DFT results

Pt2ZnSi2 [No. 12] by r²SCAN+SOC -> volume per atom 16.0 Å^3/atom
Al2Ag2STeSe2 [No. 5], +1% biaxial (001) strain at constant perpendicular cell length by AM05 -> calculated band gap 1.39 eV
1T-tin(IV) selenide, external pressure of 4 GPa by r²SCAN+rVV10+SOC -> volume per atom 23.9 Å^3/atom [experiment: SnSe2 (P-3m1) at ambient pressure: volume 25.64 Å³/atom (diffraction)]
MoTa2W3 [Amm2] by GGA-PBEsol -> heat of formation -0.12 eV/atom
Mo6NbW [No. 38] by GGA-PBEsol -> near-Fermi-level density of states (DOS, window half-width ≈ 0.2 eV) 0.563 states/eV per atom, polycrystalline shear modulus in the Voigt-Reuss-Hill approximation 116.0 GPa, VRH Young's modulus 304.9 GPa, ν (Hill average) 0.314, polycrystalline longitudinal elastic wave velocity vl 6.144 km/s, polycrystalline transverse sound velocity 3.198 km/s
PuCs2Br5Cl [No. 8] by GGA-PBEsol -> mean nearest-neighbor distance dNN(Cl) 2.557 Å, mean nearest-neighbor distance dNN(Br) 2.729 Å
BiYK2S4 [No. 10], uniaxial strain ε = +1.5% along [100] by HISS+SOC -> volume per atom 26.6 Å^3/atom
KNN (KNaNb2O6) [No. 6], -1.5% isotropic strain within the (001) plane by HSE -> calculated band gap 3.40 eV